According to r²SCAN, cubic AcPtP (P213) has a formation energy of -1.39 eV per atom.

At the r²SCAN level, CaB2O4-I shows a formation energy of -2.91 eV per atom. When it is measured, the formation enthalpy is -2027.1 kJ/mol (298 K).

According to r2SCAN+rVV10, tetragonal ThPSe (P4/nmm) has a shear modulus of 47 GPa and a Young's modulus of 121 GPa.

At the r2SCAN+rVV10 level, cubic Ca3Al2Si3O12 (Ia-3d) shows a net magnetic moment of 0.00 μB per atom.

At the GGA-PBE level, the (001) surface of BaSc6Sb4 (I4/mmm) shows a work function of 2.88 eV.

According to HSE, NbSe2Br2 (P-1) has a theoretical band gap of 1.85 eV.

According to GGA-PBEsol, hexagonal ZrRu6P4 (P-6m2) has a density of 9.22 g/cm³ and a states at Fermi level of 0.39 per eV per atom.

According to r²SCAN, orthorhombic Li2MgGeO4 (Pmn21) has a formation energy of -2.36 eV per atom.

At the r²SCAN level, monoclinic TlZrF5 (P21/c) shows a formation energy of -3.49 eV per atom.

At the HSE level, monoclinic Nb3Os2CuSn3 (Cc) shows a theoretical band gap of 0.91 eV.

According to GGA-PBE, orthorhombic Cr3B4 (Immm) has a volume of 8.0 Å³ per atom. When it is measured, the volume is 8.20 Å³/atom (diffraction).

At the r²SCAN level, tetragonal FeCu2Al7 (P4/mnc) shows a formation energy of -0.21 eV per atom.

According to r²SCAN, orthorhombic TmRhSi3 (Cmmm) has a density of 6.85 g/cm³ and a states at Fermi level of 0.358 per eV per atom.

At the r²SCAN level, a neutral Zn vacancy in ZnS2 (Pa-3) shows a change of the net moment by a vacancy of 0.00 μB.

According to r²SCAN, Er2Rh2ZnGa3 (Cm) (remark: 4f moments left out) has a net magnetic moment of 0.00 μB per atom.

According to GGA-PBEsol, Tb2Mg3Ni3 (Cmmm) has a density of 6.09 g/cm³ and a states at Fermi level of 0.79 per eV per atom.

According to r2SCAN+rVV10, orthorhombic TlCuThSe3 (Cmcm) has a formation energy of -1.22 eV per atom.

According to VASP (PBEsol with hybrid band edges), Si, doped with 10^19.85 cm⁻³ Ga, grown at 900 °C (remark: in holes, at the solubility limit) has a log10 of the doping limit per cm³ of 19.47.

At the VASP (PBEsol) level, a crystal of BP grown at anion share 1 and a temperature of 1100 °C, with beryllium doping of 10^18.2 per cm³ (remark: in holes, at the solubility limit) shows a log10 of the doping limit per cm³ of 18.55.

At the r2SCAN+rVV10 level, the (112) surface of Ba3In2N2 (Cmcm) shows a work function of 2.52 eV.

At the the study of adsorption in HSE06 (starting from PBEsol's structures) level, the orthorhombic Pr3Pt2P(0 1 0) surface (Cmmm) shows an adsorption energy of CH3 by HSE06 of 0.62 eV.

According to optB86b-vdW, orthorhombic Cu2CdI4 (I222) has a volume of 32.9 Å³ per atom.

At the the study of a defect (r2SCAN+rVV10, against HSE06's band edges) level, interstitial H in AgCu2I3 (Imm2) shows a defect's formation energy in mid-gap, under the growth that favours it of 1.56 eV.

At the r²SCAN level, RbAuF6 (Pa-3) (no spin) shows a formation energy of -1.69 eV per atom.